Computed values

CsSc(SeO$_{3}$)$_{2}$ in No. 62 was studied in HSE06, where its calculated least direct gap equals 5.91 eV. As measured, it has an optical gap of 5.2 eV (298 K, UV-vis diffuse reflectance).

Within HSE06, hexagonal hafnium diboride is found to have an isotropic shear modulus of 263 GPa, an isotropic Young's modulus of 591 GPa, an isotropic Poisson's ratio of 0.123, an elastic constant C11 of 639 GPa, an elastic constant C12 of 62.8 GPa and an elastic constant C13 of 120 GPa. As measured, it has a shear modulus of 223 GPa (ceramic), a Young's modulus of 500 GPa (298 K) and a Poisson's ratio of 0.12 (298 K).